ErFeO3 orthoferrite | PBE+D3 (remark: of the electrons alone, at long wavelengths) | refractive index: 3.56 | birefringence: 0.261
Li2SO4·H2O in P21, monoclinic | DFT-PBEsol (remark: of the electrons alone, at long wavelengths) | refractive index: 1.51 | birefringence: 0.0388 [observed: refractive index 1.4926 (single crystal, at 365 nm, middle principal value, 298 K), size of the birefringence 0.024 (single crystal, at 1064 nm)]
zinc-blende cuprous chloride | HSEsol (remark: of the electrons alone, at long wavelengths) | refractive index: 1.97 | birefringence: 0.000 [observed: refractive index 1.973 (at 589 nm)]
rock-salt NaCl in Fm-3m, cubic | B3LYP (remark: of the electrons alone, at long wavelengths) | refractive index: 1.53 | birefringence: 0.000 [observed: refractive index 1.54 (visible)]
CaTe2O5 in P21/c | DFT (LDA) (remark: of the electrons alone, at long wavelengths) | refractive index: 2.03 | birefringence: 0.167
copper metaborate CuB2O4 | DFT (LDA) (remark: of the electrons alone, at long wavelengths) | refractive index: 2.46 | birefringence: 0.335 [observed: refractive index 1.75 (at 589 nm), size of the birefringence 0.0031 (at 800 nm, 293 K, static birefringence at the 1.55 eV probe energy)]
barium pentatitanate (BaTi5O11) in P21/c, monoclinic | PBE0 (remark: of the electrons alone, at long wavelengths) | refractive index: 2.21 | birefringence: 0.0613
KTaO3 in Pm-3m | PBE+D3 (remark: of the electrons alone, at long wavelengths) | refractive index: 2.32 | birefringence: 0.000 [observed: refractive index 2.24 (cubic perovskite, single crystal, paraelectric phase)]
NiBa3Sb2O9 in P63mc, hexagonal, structure relaxed with r2SCAN+D3 | PBEsol+U (remark: on the structure from r²SCAN+D3, of the electrons alone, at long wavelengths) | refractive index: 2.18 | birefringence: 0.0512
wurtzite cadmium(II) sulfide | r²SCAN+rVV10 (remark: of the electrons alone, at long wavelengths) | refractive index: 2.33 | birefringence: 0.0169 [observed: refractive index 2.5 (average index), size of the birefringence 0.023 (hexagonal, at 589 nm)]
dolomite CaMg(CO3)2 in R-3 | r²SCANh (remark: of the electrons alone, at long wavelengths) | refractive index: 1.61 | birefringence: 0.163 [observed: refractive index 1.61 (dolomite, powder, mean index), size of the birefringence 0.185 (dolomite, at 589 nm)]
CaGa2O4 in Pna21 | revPBE (remark: of the electrons alone, at long wavelengths) | refractive index: 1.87 | birefringence: 0.0464 [observed: CaGa2O4 (phase not stated): refractive index 1.751 (at 589 nm, least principal value)]
cubic lithium iodide | DFT-HSE06 (remark: of the electrons alone, at long wavelengths) | refractive index: 1.97 | birefringence: 0.000 [observed: refractive index 1.955 (at 589 nm, 298 K)]
magnesium aluminum oxide spinel | revPBE (remark: of the electrons alone, at long wavelengths) | refractive index: 1.76 | birefringence: 0.000 [observed: refractive index 1.72 (spinel, visible light)]
potassium iodide (KI) in Fm-3m, cubic | DFT-PBE (remark: of the electrons alone, at long wavelengths) | refractive index: 1.67 | birefringence: 0.000 [observed: refractive index 1.677 (cubic, at 589 nm, 298 K)]
bixbyite scandium(III) oxide | DFT-r2SCAN (remark: of the electrons alone, at long wavelengths) | refractive index: 2.06 | birefringence: 0.000 [observed: refractive index 1.91]